Ba2 O4 Pb1 Sr1 (Cmmm) by optB88-vdW -> volume 19.6 Å³ per atom
ordered Ge0.5Si0.5O2 (P2221) by AM05 -> theoretical smallest direct gap 4.710 eV
Ba1 Cu1 O2 Se1 Sr1 (I4/mmm) by MACE-MPA-0 (machine-learned potential) -> volume 19.5 Å³ per atom
Cs2 Li2 O4 Sn1 (C2/m) by DFT (PBEsol) -> theoretical band gap 2.68 eV
ordered Cs0.5RbK0.5S (P-4m2), +3.6% uniaxial deformation along [100] by PET-OMat-S+D3(BJ) (machine-learned potential) -> volume 38.9 Å³ per atom
Al3 Cu1 Ti2 (P3m1) by PET-OMat-S (machine-learned potential) -> shear modulus (Hill average) 44.84 GPa, Young's modulus (Hill average) 116.5 GPa, elastic constant C11 141.3 GPa, elastic constant C12 74.22 GPa, elastic constant C13 54.80 GPa, elastic constant C33 227.7 GPa
Cu4 In1 Lu1 (F-43m) by PET-OMat-S (machine-learned potential) -> longitudinal speed of sound in a polycrystal 4.177 km/s, transverse speed of sound in a polycrystal 2.352 km/s, elastic Debye temperature 313.4 K [measured: Debye temperature 305 K (calorimetric, relaxation calorimetry)]
Si5C (P3m1) by MEAM (force field) (remark: without LO-TO splitting) -> highest zone-center phonon frequency 822 cm⁻¹
F3 O1 W1 (Cmcm), ε_biax = +2.4% in the (100) plane by HISS+SOC -> density of states within about 0.2 eV of the Fermi level 0.161 states/eV per atom
Al1 Ba2 O6 Ta1 (Pmmm), in the unit cell of Pb2AlTaO6 by MS-PBEl -> theoretical smallest direct gap 1.399 eV
SrAg2O2 (P-3m1) by DFT (r2SCAN) -> density 7.030 g/cm³, mean distance to the nearest neighbour 2.419 Å, lattice constant a 3.648 Å, lattice constant c 6.873 Å, mean distance from the O site to its 7 nearest neighbours 2.530 Å
Ge2 Sn1 (Imm2) by DFT (r2SCAN) (remark: without LO-TO splitting) -> highest zone-center phonon frequency 269 cm⁻¹